DFT results

Measurements on FeNi (alloy, Fm-3m) find a saturation moment per atom of 1.64 μB (magnetic induction).
Q: What does rSCAN give for L10 FeNi (P4/mmm)?
A: The net magnetic moment μ is 1.72 μB per atom.

Task: estimate the PBEsol result for InTiF4 (P-43m, cubic).
Answer: net magnetic moment μ 0.17 μB per atom

Task: estimate the PBEsol result for a (110) slab of gamma-nickel (film thickness 3.7 Å).
Answer: net magnetic moment μ 0.75 μB per atom

Task: estimate the PBEsol result for RhCo (R-3m, rhombohedral).
Answer: net magnetic moment μ 1.08 μB per atom

Q: What does LDA give for an atomically thin sheet of Fe2AsCl (P4mm, tetragonal) (2 monolayers)?
A: The net magnetic moment μ is 1.23 μB per atom.

Q: What does r2SCAN give for the (010) surface of Zr2Ti2CrN5 (Immm) (8.7 Å film)?
A: The net magnetic moment μ is 0.29 μB per atom.

Q: What does PBE give for D019 WCo3 (P63/mmc, hexagonal)?
A: The net magnetic moment μ is 0.22 μB per atom.

Task: estimate the PBEsol result for Co5NiCu2 (P2/m, monoclinic).
Answer: net magnetic moment μ 1.10 μB per atom

Q: What does r2SCAN give for FePt2Ni (C2/m, monoclinic)?
A: The net magnetic moment μ is 1.29 μB per atom.

Q: What does PBE give for a (100) slab of CoNiCu (C2/m, monoclinic) (film thickness 12.2 Å)?
A: The net magnetic moment μ is 0.72 μB per atom.

Q: What does PBE+U give for a (010) slab of MgCoF4 (Cmmm, orthorhombic) (film thickness 6.6 Å)?
A: The net magnetic moment μ is 0.50 μB per atom.

Experimentally, Mn3Ge (D0_22, I4/mmm) has a saturation moment per atom of 0.23 μB (298 K, composition Mn3.4Ge).
Q: What does r2SCAN give for D03 Mn3Ge?
A: The net magnetic moment μ is 2.58 μB per atom.

Q: What does PBE give for Co3Ag (I4/mmm, tetragonal)?
A: The net magnetic moment μ is 1.30 μB per atom.

Experiment gives Fe0.3333Co0.3333Ni0.3333 (alloy, Fm-3m) a saturation moment per atom of 1.7 μB (5 K, SQUID magnetometry).
Task: estimate the RPBE result for FeCoNi (Imm2, orthorhombic).
Answer: net magnetic moment μ 1.66 μB per atom

Q: What does PBE give for CoPtNi (I4mm)?
A: The net magnetic moment μ is 0.92 μB per atom.

Q: What does PBEsol give for a (110) slab of L10 NiPt (P4/mmm, tetragonal) (film thickness 5.7 Å)?
A: The net magnetic moment μ is 0.51 μB per atom.

Q: What does PBE give for a (11-20) slab of Co3Ge2 (P-6m2, hexagonal) (film thickness 5.8 Å)?
A: The net magnetic moment μ is 0.54 μB per atom.

Task: estimate the LDA result for a (0001) slab of C40 vanadium disilicide (P6422, hexagonal) (film thickness 10.6 Å).
Answer: net magnetic moment μ 0.12 μB per atom

Task: estimate the PBEsol result for a thin (110)-oriented layer of Fe (iron) (approximately 10 Å thick, with Co on the outermost Fe sites).
Answer: net magnetic moment μ 2.24 μB per atom

Measurements on CoFe (phase not stated) find a saturation moment per atom of 2.4 μB (293 K).
Task: estimate the r2SCAN result for CoFe (Cmme, orthorhombic).
Answer: net magnetic moment μ 2.27 μB per atom

Q: What does PBEsol give for a (11-20) slab of FeNiCu (P3m1, trigonal) (film thickness 3.7 Å)?
A: The net magnetic moment μ is 1.17 μB per atom.

Task: estimate the PBEsol result for Fe2Co2PdPtNi2 (R3m, rhombohedral).
Answer: net magnetic moment μ 1.38 μB per atom

Task: estimate the r2SCAN result for FePt2Hg (P4/mmm, tetragonal).
Answer: net magnetic moment μ 1.00 μB per atom

Task: estimate the LDA result for a sheet of MnTiSe3 (R3m) (1 layer) (remark: not the ground state).
Answer: net magnetic moment μ 0.93 μB per atom

Q: What does PBEsol give for a (010) slab of MnCoP (Pnma, orthorhombic) (film thickness 5.1 Å)?
A: The net magnetic moment μ is 1.00 μB per atom.

Q: What does PBE+U give for a (100) slab of MgCoO2 (Pmn21, orthorhombic) (film thickness 6.6 Å) (remark: not the ground state)?
A: The net magnetic moment μ is 0.75 μB per atom.

Task: estimate the PBE result for the (010) surface of Fe5Co (Cmmm) (6.0 Å film).
Answer: net magnetic moment μ 2.48 μB per atom

Q: What does r2SCAN give for Ba2NbRuO6 (Fm-3m, cubic)?
A: The net magnetic moment μ is 0.10 μB per atom.

Task: estimate the PBE result for the (110) surface of TiMoFe2 (P4/mmm) (4.2 Å film).
Answer: net magnetic moment μ 0.14 μB per atom

Task: estimate the PBEsol result for CoIr (P4/mmm, tetragonal).
Answer: net magnetic moment μ 0.48 μB per atom

Q: What does PBE give for MnFeSe2 (P-3m1, trigonal)?
A: The net magnetic moment μ is 1.25 μB per atom.

Q: What does RPBE give for a (10-10) slab of CoCu (P63/mmc, hexagonal) (film thickness 6.4 Å)?
A: The net magnetic moment μ is 0.82 μB per atom.